With GW (G₀W₀@PBE), we obtain for tetragonal InGa₃Al₂P₆ (P-4m2) (-3% isotropic strain within the (110) plane) a computed energy band gap of 1.71 eV.
With HSE06, we obtain for cubic AgAl₅S₈ (F-43m) a computed energy band gap of 2.27 eV.
Experimentally, K2TeBr6 (P21/c) has an optical gap of 2.17 eV (optical). Calculations on cubic potassium hexabromotellurate with PBEsol yield a computed energy band gap of 1.76 eV.
Calculations on rhombohedral Cu₂PF (R-3m) with rSCAN yield a computed energy band gap of 0.00 eV.
With PBE0, we obtain for In3As2Sb (P3m1) (remark: doubtful: the step to a band edge, which was taken from another method's bands, may not hold here) a computed energy band gap of 0.44 eV.
With HSE06@PBE, we obtain for MgZnAl4O8 (F-43m) (+3.6% biaxial strain in the (001) plane) a computed energy band gap of 5.82 eV.
With AM05+U, we obtain for beta-zinc pyrovanadate (C2/m) (+1% isotropic strain within the (010) plane) a computed energy band gap of 2.35 eV.
With r2SCAN, we obtain for monoclinic InGaAlN₃ (Cm) a computed energy band gap of 1.33 eV.
With PBE0@PBE, we obtain for Sn2SiGeO8 (Immm) (+3% biaxial strain in the (001) plane) a computed energy band gap of 2.76 eV.
With HSE06@PBE, we obtain for orthorhombic arsenic trichloride (P2₁2₁2₁) (-3% strain applied along the [001] axis) a computed energy band gap of 4.86 eV.
With revPBE, we obtain for hexagonal SrFCl (P6₃/mmc) a computed energy band gap of 5.76 eV.
Experimentally, GaTe0.5Se0.5 (alloy, monoclinic, C2/m) has a band gap of 1.8 eV (nanostructure, photoluminescence). With HSE06@PBE, we obtain for rhombohedral Ga₂TeSe (R3m) (-2.25% (0001) biaxial strain, out-of-plane dimension fixed) a computed energy band gap of 0.94 eV.
Calculations on HgMg3S2Se2 (P3m1) with LDA yield a computed energy band gap of 1.03 eV.
Calculations on orthorhombic Hf₂WTiO₈ (Cmm2) (-1.2% strain applied along the [001] axis) with PBEsol yield a computed energy band gap of 0.00 eV.
Calculations on trigonal InGa₂BN₄ (P3m1) (under 12 GPa pressure) with GW (G₀W₀@PBEsol) yield a computed energy band gap of 1.98 eV.
Calculations on tetragonal ScTaPtZn (P4mm) with AM05+SOC yield a computed energy band gap of 0.00 eV.
As measured, HgS (red HgS, P3121) has a band gap of 2.1 eV. Calculations on wurtzite mercury sulfide with mBJ yield a computed energy band gap of 0.67 eV.
Calculations on rhombohedral Li₂SnWTe₆ (R3) with HSEsol yield a computed energy band gap of 0.00 eV.
Calculations on rhombohedral La₂GeBr₂ (R-3m) with HSE06 yield a computed energy band gap of 0.61 eV.
Calculations on monoclinic MgCdZn₂S₄ (Pm) (lattice parameters set to MgCdZn₂Se₄ values) with PBE0 yield a computed energy band gap of 3.14 eV.
With HSE06, we obtain for rhombohedral InAl₂BSb₄ (R3m) a computed energy band gap of 0.00 eV.
Calculations on SrPbHfTiO6 (Pmmm) (-3% biaxial strain in the (001) plane) with PBEsol yield a computed energy band gap of 2.16 eV.
With PBE+D3(BJ), we obtain for hexagonal WMoP₂Br₂ (P-6m2) (under 4 GPa pressure) a computed energy band gap of 0.00 eV.
With PBE, we obtain for trigonal PbSi₅C₅Sn (P3m1) (+1.6% isotropic strain within the (0001) plane) a computed energy band gap of 0.00 eV.
As measured, unstrained CdMnTe2 (alloy, F-43m) has a band gap of 2.2 eV (293 K, optical absorption edge). Calculations on monoclinic CdMnTe₂ (Cm) (-0.75% strain applied along the [010] axis) with PW91 yield a computed energy band gap of 1.06 eV.
Calculations on RuAl2Co (Fm-3m) (at 20 GPa) with PBE yield a computed energy band gap of 0.00 eV.
Calculations on rhombohedral LiCo₃Fe₃Ge₄ (R3m) with PBE yield a computed energy band gap of 0.00 eV.
Calculations on CuAl4 (C2/m) (at 10 GPa) with LDA yield a computed energy band gap of 0.00 eV.
Calculations on In4P3Sb (R3m) with PBE yield a computed energy band gap of 0.00 eV.
Calculations on monoclinic Hf₃ZrS₈ (C2/m) (+0.8% strain applied along the [001] axis) with PBE yield a computed energy band gap of 0.79 eV.
Calculations on Ta3Ti2V2C7 (R-3m) with PBE yield a computed energy band gap of 0.00 eV.
With HSE06@PBE, we obtain for tetragonal MgSnO₂ (P4mm) a computed energy band gap of 2.25 eV.